| crystal | symmetry | system | lab value | functional | cell parameter a [angstrom] | cell length b [angstrom] | c lattice constant [angstrom] | ρ [g cm⁻³] | mean nearest-neighbour distance [angstrom] | minimum distance from As to its nearest neighbors [angstrom] |
|---|---|---|---|---|---|---|---|---|---|---|
| BaZn2As2 | Pnma | +1.5% uniaxial strain along [100] | BaZn2As2 (Pnma): a = 10.01, b = 4.246, c = 10.91 Å (diffraction, on the paper's own axes) | DFT-LDA | 9.880 | 4.166 | 10.62 | 6.352 | 2.617 | 2.458 |